| Compound | Symmetry | System | Method | Remark | Volume [A^3/atom] | experimental value |
|---|---|---|---|---|---|---|
| Cr2MoVN4 | P3m1 | P3m1 order with 9% unlike pairs | PET-OMat-S (machine-learned potential) | - | 8.8 | - |
| C4H16Cl4FeN2 | P21/c | at 2 GPa | SevenNet-l3i5+D3(BJ) (machine-learned potential) | - | 9.6 | C4H16Cl4FeN2 (P21/c) at ambient pressure: volume = 11.92 Å³/atom (173 K, diffraction) |
| TaNi6Ga | P4/mmm, #123 | - | PET-OMat-S (machine-learned potential) | - | 11.8 | - |
| C14H18Au2Cl4N2 | C2/m, #12 | - | rVV10 | - | 11.1 | volume = 11.88 Å³/atom (298 K, diffraction) |
| MoPt4 | I4/m, #87 | -1.2% biaxial strain in the (001) plane | MEAM (force field) | - | 14.8 | - |
| LaRhNiSnSb | P4/nmm, #129 | - | DFT-PBEsol | - | 20.1 | - |
| Fe5PdNi6 | Cmmm | - | PET-OMat-S (machine-learned potential) | - | 11.6 | - |
| PbCd6S7 | R3m | - | DFT-PBEsol | - | 26.0 | - |
| InGa3Sb2As2 | R3m, #160 | at 8 GPa | WC | - | 24.7 | - |
| CeP5 | P21/m, #11 | - | BEEF-vdW | doubtful | 20.4 | - |
| arsenic(III) sulfide (As2S3) | P21/m, #11 | - | rev-vdW-DF2 | - | 22.0 | As2S3 (P21/c): volume = 23.38 Å³/atom (diffraction) |
| KLaTa2O6 | Fm-3m, #225 | - | DFT (r2SCAN) | - | 13.0 | - |
| Cs2FeBrF6 | I4/mmm, #139 | -2.4% uniaxial strain along [110] | hybrid DFT (HSE06) | - | 20.3 | - |
| Mn2PdNiSb2 | R3m, #160 | - | DFT-PBEsol | - | 17.7 | - |
| ordered PbSe0.5Te0.5 | P4/mmm, #123 | - | hybrid DFT (HSE06) | - | 32.1 | - |
| FeIr3 | Pm-3m, #221 | - | HISS | not the ground state; doubtful | 13.0 | - |